Computed values

orthorhombic Y4GaN5 (Immm)
functional: OFR2
mean atomic volume: 13.5 Å³ per atom

hexagonal LaInO3 (lanthanum indate) (P63/mmc), -2% [11-20] uniaxial strain
functional: DFT-r2SCAN
mean atomic volume: 15.6 Å³ per atom
expt.: unstrained LaInO3 (Pnma): volume = 13.97 Å³/atom (295 K, diffraction)

orthorhombic TaPSe (Immm)
functional: SG4
mean atomic volume: 16.9 Å³ per atom

hexagonal Al4SiC4, +1.5% [11-20] uniaxial strain
functional: PET-OMat-S (machine-learned potential)
mean atomic volume: 11.5 Å³ per atom
expt.: unstrained Al4SiC4 (P63mc): volume = 11.20 Å³/atom (298 K, diffraction)

trigonal Si3P4 (P31c)
functional: PET-MAD-S 1.6 (machine-learned potential)
mean atomic volume: 20.7 Å³ per atom

orthorhombic Cs2Cu2Cl2IBr (Amm2)
functional: optPBE-vdW
mean atomic volume: 32.8 Å³ per atom

hexagonal TiGe2 (titanium digermanide) (P6222)
functional: DFT-r2SCAN
mean atomic volume: 15.8 Å³ per atom
expt.: TiGe2 (Fddd): volume = 15.97 Å³/atom (diffraction)

monoclinic Cu2ZnSnSe3S (Cm)
functional: PET-MAD-S 1.6 (machine-learned potential)
mean atomic volume: 22.3 Å³ per atom

trigonal LaInSiGe (P3m1)
functional: DFT-HSE06
mean atomic volume: 24.3 Å³ per atom

rhombohedral Cd3ZnS3Te (R3m)
functional: r2SCAN+rVV10
mean atomic volume: 25.6 Å³ per atom

MgMoO4 (P21/c)
functional: DFT (LDA)
mean atomic volume: 26.5 Å³ per atom
expt.: MgMoO4 (C2/m): volume = 13.23 Å³/atom (293 K, diffraction)

hexagonal Ni3Sn (P63/mmc), +2.4% [1-100] uniaxial strain
functional: HSEsol+SOC
mean atomic volume: 12.2 Å³ per atom
expt.: unstrained Ni3Sn (P63/mmc): volume = 12.89 Å³/atom (diffraction)

tetragonal Mg4Pd3In (P4/mmm)
functional: DFT-HSE06
mean atomic volume: 17.3 Å³ per atom

cubic SnGe5N8 (F-43m), biaxial ε_∥ = -1.6%, (001) plane
functional: DFT (LDA)
mean atomic volume: 10.0 Å³ per atom

ScGaAl2N4 (P4mm), at 6 GPa
functional: DFT-r2SCAN
mean atomic volume: 9.2 Å³ per atom

monoclinic Sc2TeSe3 (Cm)
functional: DFT-HSE06
mean atomic volume: 22.9 Å³ per atom

In4Te3 (R-3m)
functional: vdW-DF3-opt1
mean atomic volume: 30.3 Å³ per atom
expt.: In4Te3 (Pnnm): volume = 31.62 Å³/atom (diffraction)

tetragonal Ca3MgCuAg (I4/mmm)
functional: DFT-r2SCAN
mean atomic volume: 26.2 Å³ per atom

orthorhombic LaMoN3 (Ama2)
functional: DFT-PBEsol
mean atomic volume: 15.9 Å³ per atom

NaBeP (P-6m2)
functional: SCAN
mean atomic volume: 17.3 Å³ per atom

tetragonal LuRuSn (P4/nmm)
functional: HSE12s
mean atomic volume: 21.9 Å³ per atom

Li2Ga (Cmcm), +2% uniaxial strain along [010]
functional: PET-MAD-S 1.6 (machine-learned potential)
mean atomic volume: 15.5 Å³ per atom
expt.: unstrained Li2Ga (Cmcm): volume = 15.83 Å³/atom (diffraction)

rhombohedral GaAl3BP5 (R3m), biaxial ε_∥ = +2%, (0001) plane
functional: r2SCAN+rVV10
mean atomic volume: 19.2 Å³ per atom

orthorhombic Y2PdAg (Amm2)
functional: SOGGA
mean atomic volume: 22.4 Å³ per atom

orthorhombic Al3GaC2O2 (Fmm2)
functional: SCAN+rVV10
mean atomic volume: 11.3 Å³ per atom

orthorhombic Ga2Al3P3As2 (Imm2)
functional: DFT-PBEsol
mean atomic volume: 21.3 Å³ per atom

tetragonal Mg3Cd3Pt4Au2 (I4/mmm)
functional: r2SCAN+SOC
mean atomic volume: 16.8 Å³ per atom

cubic Cu3BiSe4 (P-43m)
functional: DFT-PBEsol
mean atomic volume: 22.9 Å³ per atom

hexagonal MoNiGe (P-6m2)
functional: DFT-PBEsol
mean atomic volume: 13.2 Å³ per atom

tetragonal V4WRu (P4/mmm)
functional: DFT-PBEsol
mean atomic volume: 13.4 Å³ per atom

hexagonal Hf2GaN (P63/mmc), +1% [1-100] uniaxial strain
functional: HISS
mean atomic volume: 15.4 Å³ per atom

orthorhombic cesium tin bromide (Pnma)
functional: rev-vdW-DF2
mean atomic volume: 37.3 Å³ per atom